At the BLYP level, Pd3NiAu2 (P4/mmm) (spins ferromagnetic) shows a total magnetic moment per atom of 0.2 μB per atom.

According to PBEsol, Rh$_2$Co (C2/m) has a total magnetic moment per atom of 0.7 μB per atom.

At the WC level, PrAg2Ga2 (I4/mmm) shows a total magnetic moment per atom of 0.5 μB per atom.

According to r2SCAN, M-GdNbO$_4$ (+2% [010] uniaxial strain) has a total magnetic moment per atom of 1.2 μB per atom.

At the r2SCAN level, TlFeF$_6$ (R-3) shows a total magnetic moment per atom of 0.6 μB per atom.

According to PBEsol, Ru$_3$Ge (Fm-3m) (lattice fixed to that of Fe$_3$Ge) has a total magnetic moment per atom of 0.0 μB per atom.

According to WC, ZnNiO2 (R3m) (spins 90° spiral) has a total magnetic moment per atom of 0.0 μB per atom.

At the r2SCAN level, NaLuNi$_2$F$_8$ (I422) shows a total magnetic moment per atom of 0.3 μB per atom.

According to PBEsol, Fe$_2$NiPdTe$_8$ (C2/m) has a total magnetic moment per atom of 0.1 μB per atom.

According to mBJ, Rb2MoOCl5 (I4mm) (+2% biaxial strain in the (110) plane) has a total magnetic moment per atom of 0.1 μB per atom.

At the HSE06 level, FePd2Se2 (Ibam) (-1.6% uniaxial strain along [010]) shows a total magnetic moment per atom of 0.4 μB per atom.

At the LAK level, stibivanite (Sb$_2$VO$_5$) (C2/c) (AFM, alternating (001) planes) shows a total magnetic moment per atom of 0.0 μB per atom.

According to SOGGA, Mn$_2$NiAl$_3$ (P4/mmm) has a total magnetic moment per atom of 0.7 μB per atom.

According to r2SCAN+rVV10, L10 MnGa (P4/mmm) (remark: not the ground state; doubtful: it relaxed to a cell whose proportions differ from the given one's by over 8%) has a total magnetic moment per atom of 0.0 μB per atom.

At the LDA level, MnFeGe (Pmmn) (+2.4% (001) biaxial strain, out-of-plane dimension fixed) shows a total magnetic moment per atom of 1.5 μB per atom.

According to PBEsol, Fe5Co6In (Immm) has a total magnetic moment per atom of 1.9 μB per atom.

At the LDA level, Mn$_2$S$_3$ (R-3c) (under an applied pressure of 1.5 GPa) shows a total magnetic moment per atom of 0.0 μB per atom.

At the r2SCAN+D3(BJ) level, WV2O6 (P42/mnm) shows a total magnetic moment per atom of 0.4 μB per atom.

According to LDA+SOC, LaIrCoO$_6$ (P312) has a total magnetic moment per atom of 0.1 μB per atom.

At the MGGAC level, Ti3NbO8 (Cmmm) shows a total magnetic moment per atom of 0.1 μB per atom.

At the HSE12s level, IrF4 (Fdd2) (at 7.5 GPa) shows a total magnetic moment per atom of 0.2 μB per atom.

According to HSE03, Fe$_7$Si (I4/mmm) has a total magnetic moment per atom of 2.3 μB per atom.

According to MS-B86bl, HfTaTi$_2$O$_8$ (C2/m) has a total magnetic moment per atom of 0.1 μB per atom.

According to HSE06, Fe3Sn (P63/mmc) (+0.5% uniaxial strain along [1-100]) has a total magnetic moment per atom of 2.1 μB per atom. When unstrained Fe3Sn (P63/mmc) is measured, the saturation moment per atom is 1.7 μB (single crystal, 2 K, SQUID magnetometry).

At the LDA level, quaternary Heusler CrFeCoGe shows a total magnetic moment per atom of 0.7 μB per atom. Experimentally, it has a saturation moment per atom of 0.7625 μB (polycrystal, 1.8 K, VSM).

According to r2SCAN+SOC, Ca$_2$CeIr (Cmcm) has a total magnetic moment per atom of 0.3 μB per atom.

According to r2SCAN, Co$_4$Pt$_5$ (I4/mmm) has a total magnetic moment per atom of 1.1 μB per atom.

According to PBEsol, C15 GdAl$_2$ has a total magnetic moment per atom of 2.5 μB per atom. Measurements on it find a saturation moment per atom of 2.33 μB (C15).

At the PBEsol level, MnFe$_3$CoNi (Amm2) shows a total magnetic moment per atom of 1.8 μB per atom.

At the r2SCAN+D3(BJ)-ATM level, VGeO4 (I-4) shows a total magnetic moment per atom of 0.2 μB per atom.

At the HSE06 level, TaV$_3$O$_8$ (R-3) shows a total magnetic moment per atom of 0.3 μB per atom.

According to PBEsol, SrCoGaO$_6$ (P312) (lattice fixed to that of SrIrGaO$_6$) has a total magnetic moment per atom of 0.4 μB per atom.